PET-OMAD-S (machine-learned potential) predicts that GeSi₆C₇ (space group R3m) (+1% uniaxial strain along [11-20], other dimensions held) has an energy relative to the unstrained cell of 1.441 meV/atom and a uniaxial stress, positive in tension of 4.391 GPa.
DFT-PBEsol predicts that Pb₂Zr₂Ni₃O₈ (space group I4/mmm) has a formation energy of -1.67 eV per atom.
SevenNet-l3i5 (machine-learned potential) predicts that TaWC₂ (space group P4/mmm) (+1.2% biaxial strain in the (001) plane) (remark: without LO-TO splitting) has a highest zone-center phonon of 417 cm⁻¹.
MEAM (force field) gives L12 PdCu3 (space group Pm-3m) (+1% biaxial strain in the (001) plane) a lowest optical phonon at the zone centre (negative if imaginary) of 119.0 cm⁻¹.
DFT-PBE gives a 2D slab of ordered Sb₂Se₀.₅Te₂.₅ (+0.5% biaxial strain in its plane) a mean distance to the nearest neighbour of 3.028 Å, a height between the outermost atoms of 7.371 Å, a shortest distance from Se to its first shell of neighbours of 3.062 Å and a longest distance from Se to its first shell of neighbours of 3.120 Å.
GFN1-xTB (tight binding) gives ordered Sn₀.₃₇₅Ge₀.₆₂₅ (space group P3m1) (+0.5% biaxial strain in the (0001) plane) an energy relative to the unstrained cell of 0.472 meV/atom and a mean in-plane stress, positive in tension of 0.544 GPa.
DFT (r2SCAN) gives Sn₂VO₄ (space group P4₂/mbc) a magnetic moment of 0.14 μB per atom.
WC gives Sc₂InAlO₆ (space group R3) a volume of 11.1 Å³ per atom.
DFT (LDA) gives hexagonal Mg₂Ni (+1.2% biaxial strain in the (11-20) plane) a density of states within about 0.4 eV of the Fermi level of 0.518 states/eV per atom.
DFT (LDA) gives BaSrTi2O6 (space group P4/mmm) (+1.5% biaxial strain in the (001) plane) a calculated smallest direct gap of 1.804 eV. As measured, BaSrTi2O6 (alloy, Pm-3m) has a smallest direct gap of 3.96 eV (film, optical transmittance).
DFT (LDA) predicts that B3 magnesium oxide has a shear modulus (Hill average) of 47.49 GPa, a Young's modulus (Hill average) of 127.2 GPa, an elastic constant C11 of 158.2 GPa, an elastic constant C12 of 118.7 GPa and an elastic constant C44 of 84.20 GPa. In the lab, MgO (Fm-3m) shows a shear modulus of 131 GPa and a Young's modulus of 310 GPa (at room temperature, on a single crystal).
DFT (LDA) gives WNi (space group P4/mmm) (remark: without LO-TO splitting) a highest zone-center phonon of 230 cm⁻¹.
DFT (r2SCAN) gives ordered GaP₀.₅Sb₀.₅ (space group R3m) a volume of 24.4 Å³ per atom.
DFT (LDA) gives beta-germanium telluride a volume of 25.0 Å³ per atom. In experiments on it, the volume is 27.27 Å³/atom (diffraction).
DFT-PBE gives Ni (nickel) (space group P6₃/mmc) a density of states at the Fermi level of 1.705 states/eV per atom, a mean Fermi velocity of 2.210 10⁵ m/s, a spin polarisation near the Fermi level of -80.36 % and a largest spin moment on one atom of 0.669 μB. Experiment gives Ni (fcc, Fm-3m) an ordered moment of 0.6 μB (for Ni, 0 K, neutron diffraction).
DFT-PBEsol predicts that NbMoC (space group P4/nmm) has a formation energy of -0.44 eV per atom.